DFT results

formula & space group & system & functional & remark & result & lab value \\
\hline
Na$_3$AsOS$_3$ & R3m & ion: Na, by: vacancy & the learned potential PET-MAD (on structures that it relaxed and DFT didn't) & - & sodium vacancy migration energy E$_m$ (machine-learning interatomic potential) 0.15 eV; ML-potential V_Na diffusion barrier E$_{mig}$ for transport in all three directions 0.15 eV & - \\
MoNiB & Cmcm & - & DFT (r2SCAN) & - & atomic volume 10.4 Å³ per atom & - \\
β-Cu2HgI4 & I-42m & - & HSE06+D3 & - & calculated bandgap 1.86 eV & Cu2HgI4 (I-42m): band gap 1.96 eV (film, optical measurement) \\
YCo$_3$ & C2/m & - & DFT (r2SCAN) & - & net magnetization 1.04 Bohr magnetons per atom & YCo3 (R-3m): saturation moment per atom 0.3125 μB (polycrystal, 4.2 K, magnetisation isotherms to 10 T) \\
Pt$_2$Be & Fm$\bar{3}$m & (110) surface plane & DFT (PBE) & - & E$_{vac}$ − E$_F$ 5.15 eV & - \\
Hf$_3$Cu$_3$Sn$_3$Sb & R3c & (11$\bar{2}$0) surface plane, alternative termination & DFT (r2SCAN) & - & γ$_{surf}$ 1.21 J/m2 & - \\
BaSi2 & P6/mmm & (10-11) surface & DFT (PBE) & - & γ$_{surf}$ 0.39 J/m2 & - \\
LaNiCu$_4$ & Cmmm & - & DFT (r2SCAN) & - & atomic volume 15.1 Å³ per atom & - \\
Mg5Co & P63/mmc & - & DFT (r2SCAN) & - & formation enthalpy 0.16 eV/atom & - \\
HgInAsTe & R3m & - & DFT (PBE) & - & E$_{compound}$ − E$_{competing}$ phases 26 meV atom⁻¹ & - \\
β-LuBO$_3$ & - & - & r2SCAN+rVV10 & - & net magnetization 0.00 Bohr magnetons per atom & - \\
KY2CuTe4 & P2/m & - & DFT (r2SCAN) & - & formation enthalpy -1.37 eV/atom & - \\
ThRhBC & P4/nmm & (210) surface plane & DFT (r2SCAN) & - & γ$_{surf}$ 1.86 J/m2 & - \\
Hf$_2$PdBi$_2$ & I4/mmm & (001) surface plane & PET-MAD, on a structure that it relaxed and DFT didn't & - & ΔE$_{ads}$ of H* (MLFF energy, MLFF-optimised geometry) 0.48 eV; energy of adsorption of CO from a machine-learning force field (MLFF) at the MLFF-relaxed geometry -0.18 eV; ΔE$_{ads}$(H) − ΔE$_{ads}$(CO) (MLIP energies, MLIP-relaxed geometry) 0.66 eV & - \\
D022 TaPd$_3$ & I4/mmm & - & r2SCAN+rVV10 & - & ρ$_{calc}$ 13.83 g/cc; cohesive energy (E$_{coh}$) 5.91 eV/atom; D(E$_F$) 0.33 per eV per atom & - \\
Na3CH2Cl3 & Cmme & - & DFT (r2SCAN) & - & net magnetization 0.00 Bohr magnetons per atom & - \\
Ba$_2$Ge & Pnma & - & DFT (r2SCAN) & - & ρ$_{calc}$ 4.92 g/cc; E$_{compound}$ − E$_{competing}$ phases -67 meV atom⁻¹; cohesive energy (E$_{coh}$) 3.29 eV/atom & - \\
layer of Pd$_3$Sn on the (111) face of iridium (strain +1.2%, temperature 150 °C) & - & - & RPBE & - & minimum site-exchange energy with the second layer 1.09 eV; E$_{ads}$(CO) -0.847 eV & - \\
LiAlSe2 & Pna2_1, #33 & neutral Al vacancy & DFT (r2SCAN) & - & total magnetic moment difference (cell with one vacancy minus perfect cell) 1 μ_B & - \\
CsPt$_5$GaBi$_2$ & P4/mmm & - & r2SCAN+rVV10 & - & ρ$_{calc}$ 13.00 g/cc; E$_{compound}$ − E$_{competing}$ phases -5 meV atom⁻¹; cohesive energy (E$_{coh}$) 4.80 eV/atom; D(E$_F$) 0.28 per eV per atom & - \\
Y3CuAg2In3 & P-62m & - & DFT (PBEsol) & - & ρ$_{calc}$ 7.60 g/cc; D(E$_F$) 0.41 per eV per atom & - \\
K$_2$Au$_2$ZrTe$_4$ & C2/m & - & r2SCAN+rVV10 & - & calculated bandgap 0.00 eV & - \\
Si: the Si(001) surface with 2 Sn and 1 H added, structure 9cb0a8 & - & - & our DFT code (PBEsol) & - & energy relative to the initial configuration -0.40 eV & - \\
WB$_3$ & P$\bar{3}$m1 & (10$\bar{1}$0) surface plane & DFT (r2SCAN) & - & E$_{vac}$ − E$_F$ 4.96 eV & - \\
Cs2PdH4 & P42/mnm & - & r2SCAN+rVV10 & - & atomic volume 23.6 Å³ per atom & - \\
V2ZnGaN & P3m1 & - & DFT (r2SCAN) & - & ρ$_{calc}$ 6.76 g/cc; E$_{compound}$ − E$_{competing}$ phases 70 meV atom⁻¹; cohesive energy (E$_{coh}$) 4.31 eV/atom; D(E$_F$) 0.62 per eV per atom & - \\
GaAs grown at 600 °C with anion share 0.5, incorporating 40% AlAs and 10^17.6 beryllium atoms per cm³ & - & - & VASP (PBEsol with hybrid band edges) & in holes, at the solubility limit & common logarithm of the doping limit per cubic centimetre 18.75 & - \\
Gd$_2$Ir$_6$B & Fm$\bar{3}$m & (100) surface plane & PET-MAD, on a structure that it relaxed and DFT didn't & - & ΔE$_{ads}$ of N* (MLFF energy, MLFF-optimised geometry) -0.80 eV; ΔE$_{ads}$ of O* (MLFF energy, MLFF-optimised geometry) -1.16 eV; difference in adsorption energies E$_{ad}$(N) − E$_{ad}$(O) predicted by an ML potential on its own relaxed structures 0.36 eV & - \\
BaIn$_2$SiSe$_6$ & I422 & - & hybrid DFT (HSE06) & - & calculated bandgap 2.79 eV & - \\
cubic Laves phase ScIr$_2$ & - & - & DFT (r2SCAN) & - & ρ$_{calc}$ 14.32 g/cc; cohesive energy (E$_{coh}$) 6.90 eV/atom; D(E$_F$) 0.606 per eV per atom & - \\
ScInP2S6 & P21 & - & HSE06+D3 & - & atomic volume 20.8 Å³ per atom & - \\
Zr$_2$ON$_2$ & C2/m & - & DFT (r2SCAN) & - & atomic volume 12.2 Å³ per atom & - \\